Simulation summary

r2SCAN, at 300 K with vibrations predicts that Ca2Si (Fm-3m) has a r2SCAN volume at room temperature including vibrational effects of 31.01 Å3/atom.

r2SCAN, at 300 K with vibrations predicts that orthorhombic Pt₂AlTaO₈ (Imm2, orthorhombic) has a r2SCAN volume at room temperature including vibrational effects of 10.69 Å3/atom.

r2SCAN, at 300 K with vibrations gives rhombohedral ThPaC₂ (R3̄m, rhombohedral) a r2SCAN volume at room temperature including vibrational effects of 17.95 Å3/atom.

r2SCAN, at 300 K with vibrations gives Na24BeTe7F12 (P3m1) a r2SCAN volume at room temperature including vibrational effects of 19.57 Å3/atom.

r2SCAN, at 300 K with vibrations predicts that rhombohedral AgLaO₂ (R3̄m, rhombohedral) has a r2SCAN volume at room temperature including vibrational effects of 19.54 Å3/atom.

r2SCAN, at 300 K with vibrations gives marcasite-type RuSb₂ a r2SCAN volume at room temperature including vibrational effects of 21.66 Å3/atom. As measured, it has a volume of 21.05 Å³/atom (diffraction).

r2SCAN, at 300 K with vibrations gives rhombohedral BaHf(BO₃)₂ (R3̄, rhombohedral) a r2SCAN volume at room temperature including vibrational effects of 13.13 Å3/atom. In the lab, BaHf(BO3)2 (R3c) shows a volume of 13.00 Å³/atom (295 K, diffraction).

r2SCAN, at 300 K with vibrations predicts that WAlB MAB phase has a r2SCAN volume at room temperature including vibrational effects of 11.64 Å3/atom.

r2SCAN+rVV10, at 300 K with vibrations gives rock-salt LaS (Fm-3m) a r2SCAN volume at room temperature including vibrational effects of 25.48 Å3/atom. In the lab, it shows a volume of 25.08 Å³/atom (diffraction).

r2SCAN, at 300 K with vibrations gives hexagonal Ti₃Mo₂Si₃C (P6₃/mcm, hexagonal) a r2SCAN volume at room temperature including vibrational effects of 13.65 Å3/atom.

r2SCAN, at 300 K with vibrations predicts that cubic LaB₆ (Pm3̄m, cubic) has a r2SCAN volume at room temperature including vibrational effects of 10.36 Å3/atom. Experimentally, it has a volume of 10.26 Å³/atom (diffraction).

r2SCAN, at 300 K with vibrations gives tetragonal Ca₂BeSi₂O₇ (P4̄2₁m, tetragonal) a r2SCAN volume at room temperature including vibrational effects of 11.56 Å3/atom. When it is measured, the volume is 11.50 Å³/atom (diffraction).

r2SCAN, at 300 K with vibrations gives hexagonal TmCo₃B₂ (P6/mmm, hexagonal) a r2SCAN volume at room temperature including vibrational effects of 10.59 Å3/atom. When it is measured, the volume is 10.85 Å³/atom (diffraction).

r2SCAN+rVV10, at 300 K with vibrations predicts that YbTe (Fm-3m) has a r2SCAN volume at room temperature including vibrational effects of 30.58 Å3/atom. Experimentally, YbTe (Fm-3m) has a volume of 32.25 Å³/atom (diffraction).

r2SCAN, at 300 K with vibrations predicts that cubic LiRh₂P (Fm3̄m, cubic) has a r2SCAN volume at room temperature including vibrational effects of 11.82 Å3/atom.

r2SCAN, at 300 K with vibrations gives Sr2ZnSi2O7 (P-421m) a r2SCAN volume at room temperature including vibrational effects of 13.96 Å3/atom.

r2SCAN, at 300 K with vibrations predicts that orthorhombic Ca₃ErGa₂ (Pmc2₁, orthorhombic) has a r2SCAN volume at room temperature including vibrational effects of 28.07 Å3/atom.

r2SCAN+rVV10, at 300 K with vibrations gives tetragonal NaTlTe (P4/nmm, tetragonal) a r2SCAN volume at room temperature including vibrational effects of 32.62 Å3/atom.

r2SCAN, at 300 K with vibrations predicts that calcite-type AlBO₃ has a r2SCAN volume at room temperature including vibrational effects of 8.01 Å3/atom. Measurements on it find a volume of 7.91 Å³/atom (diffraction).

r2SCAN, at 300 K with vibrations predicts that Li6Nd(BO3)3 (P21/c) has a r2SCAN volume at room temperature including vibrational effects of 10.52 Å3/atom.

r2SCAN, at 300 K with vibrations predicts that cubic ordered Cs₀.₅K₀.₅MgF₃ (Fm3̄m, cubic) has a r2SCAN volume at room temperature including vibrational effects of 14.10 Å3/atom.

r2SCAN, at 300 K with vibrations predicts that hexagonal YSiB (P6̄m2, hexagonal) has a r2SCAN volume at room temperature including vibrational effects of 15.26 Å3/atom.

r2SCAN, at 300 K with vibrations predicts that LaFe4P12 (Im-3) has a r2SCAN volume at room temperature including vibrational effects of 14.11 Å3/atom. In the lab, LaFe4P12 (Im-3) shows a volume of 14.13 Å³/atom (diffraction).

r2SCAN, at 300 K with vibrations predicts that cubic Ir₄Zn₃Ge (Im3̄m, cubic) has a r2SCAN volume at room temperature including vibrational effects of 13.72 Å3/atom.

r2SCAN, at 300 K with vibrations predicts that orthorhombic BaMg₂Ge₂O₇ (Cmcm, orthorhombic) has a r2SCAN volume at room temperature including vibrational effects of 15.28 Å3/atom.

r2SCAN, at 300 K with vibrations gives tetragonal MgAl₂S₄ (I4̄, tetragonal) a r2SCAN volume at room temperature including vibrational effects of 22.33 Å3/atom. As measured, MgAl2S4 (Pnma) has a volume of 19.10 Å³/atom (diffraction).

r2SCAN, at 300 K with vibrations gives Li2TmZn4 (P63/mmc) a r2SCAN volume at room temperature including vibrational effects of 17.07 Å3/atom.

r2SCAN, at 300 K with vibrations predicts that tetragonal CuIn₃P₂S₂ (P4̄m2, tetragonal) has a r2SCAN volume at room temperature including vibrational effects of 23.66 Å3/atom.

r2SCAN, at 300 K with vibrations gives cubic La₄Si₃ (I4̄3d, cubic) a r2SCAN volume at room temperature including vibrational effects of 29.42 Å3/atom.

r2SCAN, at 300 K with vibrations predicts that dolomite-type BaSn(BO₃)₂ has a r2SCAN volume at room temperature including vibrational effects of 13.01 Å3/atom.

r2SCAN, at 300 K with vibrations gives tetragonal ordered Sr₀.₅Ca₀.₅PbTe₂ (P4/mmm, tetragonal) a r2SCAN volume at room temperature including vibrational effects of 35.83 Å3/atom.

r2SCAN, at 300 K with vibrations gives tetragonal TmRh₄B₄ (P4₂/nmc, tetragonal) a r2SCAN volume at room temperature including vibrational effects of 11.60 Å3/atom.